Q: What does LDA give for the (001) surface of MgCuO2 (I41/amd) (9.1 Å film)?
A: The work function is 4.9 eV.

Q: What does PBEsol give for PdAu(001) surface (P2/m, monoclinic) (18.4 Å film)?
A: The surface energy is 1.4 J/m².

Task: estimate the r²SCAN+rVV10 result for a substitutional Si impurity at the N site (site 6 of 6) in GaAlN2 (P3m1, trigonal) (1 in 24).
Answer: substitution energy 7.0 eV

Task: estimate the PBEsol result for a neutral Ag vacancy in Pt3Ag (Cmmm, orthorhombic) (under +0.5% of biaxial strain in the (110) plane, 32-atom cell).
Answer: mean outward shift of the defect site's first shell of neighbours -0.071 Å and largest shift of a host atom 0.073 Å

When BaS (cubic, Fm-3m) is measured, the ionisation energy is 4.9 eV (298 K, photoelectric threshold).
Task: estimate the WC result for the (110) surface of rock-salt BaS (Fm-3m) (8.9 Å film).
Answer: ionization potential 3.9 eV

In experiments on the (001) surface of Au (Fm-3m), the work function is 5.47 eV (fcc, single crystal, (001) face).
Task: estimate the PBE result for Au(001) surface (10.4 Å film).
Answer: work function 5.1 eV

In the lab, SiO2 (P41212) shows a volume of 14.27 Å³/atom (296 K, diffraction).
Q: What does BKS (force field) give for α-cristobalite SiO2 (P41212)?
A: The volume is 13 Å³ per atom.

Q: What does PBEsol give for a neutral Zn vacancy in Zn2Cd3S4Te (I-4m2, tetragonal) (30-atom cell) (remark: doubtful)?
A: The net spin moment of the cell is 0.260 μB and the largest spin moment on one atom is 0.030 μB.

Task: estimate the PBE result for CaMgH4(100) surface (P21/m, monoclinic) (11.5 Å film).
Answer: calculated smallest direct gap 2.909 eV

Task: estimate the LAK result for SnBiSbTe4 (R-3m).
Answer: hole mass (harmonic mean over directions) 0.141 m_e

Task: estimate the PBE result for GeSi3(100) surface (Fmm2, orthorhombic) (7.8 Å film, hydrogen-capped).
Answer: electron affinity 3.5 eV

Task: estimate the r2SCAN result for MoSSe (P-3m1).
Answer: calculated smallest direct gap 1.698 eV

Task: estimate the r2SCAN result for a substitutional Mo impurity at the Nb site in TaNbC2 (C2/m, monoclinic) (25% Mo).
Answer: lattice constant a 10.43 Å, lattice constant b 3.150 Å, lattice constant c 5.487 Å, mean distance from the doped site to its 6 nearest neighbours 2.247 Å and change in volume per atom -0.779 %

Q: What does PET-MAD-S 1.6 (machine-learned potential) give for La2MgZn (P4/mmm)?
A: The shear modulus (Hill average) is 14.23 GPa, the Young's modulus (Hill average) is 37.59 GPa, the energy of mixing from LaZn and LaMg in the Pm-3m structure is 38.64 meV/atom, the Poisson's ratio (Hill average) is 0.321, the longitudinal speed of sound in a polycrystal is 3.196 km/s and the transverse speed of sound in a polycrystal is 1.641 km/s.

When bulk SnO2 (P42/mnm) is measured, the band gap is 3.6 eV (300 K, optical).
Q: What does HSE06@PBE give for the (0001) surface of SnO2 (P3221) (14.6 Å film)?
A: The calculated band gap is 3.3 eV.

Task: estimate the PET-OMAD-S (machine-learned potential) result for a neutral W vacancy in TaWSi4 (C2/m, monoclinic) (36-atom cell, from the pure elements).
Answer: defect formation energy 3.7 eV